First-principles data

| Compound | Space group | Case | Method | Remark | Result | measured |
|---|---|---|---|---|---|---|
| rhombohedral AgCuF6 | #148 | - | HSE06 hybrid DFT | - | volume 12.9 Å³/atom | - |
| tetragonal ordered Sn0.2Si0.8 | #119 | at the lattice parameters of GeSi4 | PET-OMat-S (machine-learned potential) | - | lowest optical phonon at the zone centre (negative if imaginary) 52.64 cm⁻¹ | - |
| CaCu2SiS4 | I-42m | - | SevenNet-0 (machine-learned potential) | - | energy of formation -0.86 eV/atom | - |
| chalcopyrite CdSnAs2 | #122 | ε_biax = +1.6% in the (110) plane, all other strains zero | r2SCAN meta-GGA | - | lowest optical phonon at the zone centre (negative if imaginary) 47.34 cm⁻¹ | - |
| tetragonal ordered InP0.6As0.4 | #119 | - | GFN1-xTB (tight binding) | without LO-TO splitting | top optical phonon 349 cm-1 | - |
| trigonal Sr2TeI2 | #164 | - | HSE06+D3 | - | volume 43.1 Å³/atom | - |
| NbV3Fe4Sb4 | P-43m | - | r2SCAN meta-GGA | - | volume 16.3 Å³/atom | - |
| orthorhombic Ba2ScO3 | #71 | ε_[001] = +1.5%, uniaxial | MACE-MPA-0 (machine-learned potential) | - | energy relative to the unstrained cell 1.273 meV/atom; uniaxial stress, positive in tension 1.386 GPa | - |
| tetragonal RhAu2Zn3 | #123 | - | DFT-LDA | - | density of states within about 0.2 eV of the Fermi level 0.264 states/eV per atom | - |
| orthorhombic YCuSnS3 | #40 | - | PET-OMat-S (machine-learned potential) | - | energy of formation -1.07 eV/atom | - |
| cubic ZrCu4Sn | #216 | - | HSE06 hybrid DFT | - | density of states within about 0.2 eV of the Fermi level 0.791 states/eV per atom | - |
| MoW2N6 | C222 | at 1.5 GPa | DFT (PBEsol) | doubtful | mean electronic relative permittivity 11.72; long-wavelength refractive index (mean over directions) 3.424 | - |
| monoclinic Cd3HgZn2Te3Se3 | #8 | - | HSE06 hybrid DFT | - | energy of formation -0.62 eV/atom | - |
| ZrTiSb2 | R-3m | - | PET-OMat-S (machine-learned potential) | - | shear modulus (Hill average) 36.19 GPa; Young's modulus (Hill average) 95.60 GPa; elastic constant C11 134.4 GPa; elastic constant C12 52.09 GPa; elastic constant C13 78.03 GPa; elastic constant C33 115.2 GPa | - |
| orthorhombic Au3Ag | #25 | at 3 gigapascals | r2SCAN meta-GGA | without LO-TO splitting | top optical phonon 158 cm-1 | - |
| Ni5Al3 | Cmmm | - | r2SCAN meta-GGA | - | lattice constant a 6.581 Å; lattice constant b 7.393 Å; lattice constant c 3.728 Å; density 6.855 g/cm³; mean distance to the nearest neighbour 2.429 Å | density 6.7 g/cm³ |
| rhombohedral Zn2TiGeO6 | #146 | - | WC | doubtful: it includes the strain energy of another functional's geometry | energy of formation -2.00 eV/atom | - |
| tetragonal AlAsO4 | #82 | (001)-plane biaxial strain: +2% | r2SCAN meta-GGA | - | energy relative to the unstrained cell 0.859 meV/atom; mean in-plane stress, positive in tension 0.667 GPa | - |
| rhombohedral Ba2TiSnS6 | #148 | - | DFT-LDA | doubtful: the cell and its end members may not have kept one structure | energy of mixing from BaSnS3 and BaTiS3 in the R-3c structure 28.89 meV/atom | - |
| tetragonal AgGaSe2 | #115 | - | DFT (PBEsol) | - | volume 24.3 Å³/atom | AgGaSe2 (I-42d): volume 24.42 Å³/atom (diffraction) |
| MoPt2 | Immm | -3% uniaxial strain along [010], other dimensions held | r2SCAN meta-GGA | - | density of states within about 0.2 eV of the Fermi level 0.575 states/eV per atom; mean Fermi velocity 5.523 10⁵ m/s; energy relative to the unstrained cell 19.49 meV/atom; uniaxial stress, positive in tension -14.28 GPa | - |
| tetragonal ordered Ca4Sn0.5Ge0.5P | #139 | - | HSE06 hybrid DFT | without LO-TO splitting | top optical phonon 225 cm-1 | - |
| tetragonal MgLaPd2Ga | #119 | - | DFT (PBEsol) | - | density of states within about 0.2 eV of the Fermi level 0.566 states/eV per atom; shear modulus (Hill average) 19.43 GPa; Young's modulus (Hill average) 54.41 GPa; elastic constant C11 111.0 GPa; elastic constant C12 74.95 GPa; elastic constant C13 82.26 GPa | - |
| InGaO3 II | - | (11-20)-plane biaxial strain: -0.8% | DFT (PBEsol) | - | energy relative to the unstrained cell 1.227 meV/atom; mean in-plane stress, positive in tension -2.108 GPa | - |
| tetragonal ordered KMgSb0.5P0.5 | #99 | (1,1) superlattice | DFT (PBEsol) | - | volume 27.9 Å³/atom | - |
| 2H-WSe2 | - | (0001)-plane biaxial strain: +0.75% | r2SCAN+D3(BJ) | - | strain normal to the (0001) plane -0.293 % | - |
| trigonal Rh3NiGa2 | #164 | - | DFT (PBEsol) | - | calculated band gap 0.00 eV | - |
| tetragonal Ba2V2Se2OF2 | #139 | ε_[100] = +1.5%, uniaxial | r2SCAN meta-GGA | not the ground state | lowest optical phonon at the zone centre (negative if imaginary) 71.72 cm⁻¹ | - |
| Hf4AgCu | P4/mmm | - | SevenNet-0 (machine-learned potential) | - | shear modulus (Hill average) 25.43 GPa; Young's modulus (Hill average) 71.32 GPa; elastic constant C11 153.2 GPa; elastic constant C12 98.07 GPa; elastic constant C13 110.5 GPa; elastic constant C33 148.2 GPa | - |
| tetragonal Sr3In2O5Se | #123 | at the lattice parameters of Ba3In2O5Se | r2SCAN meta-GGA | without LO-TO splitting | top optical phonon 654 cm-1 | - |
| orthorhombic Hf2ZrVZn2Ga2 | #21 | - | r2SCAN meta-GGA | - | energy of formation -0.29 eV/atom | - |
| trigonal ordered In0.375Ga0.625Se0.625S0.375 | #156 | at 4 gigapascals | HISS | - | calculated smallest direct gap 2.094 eV | - |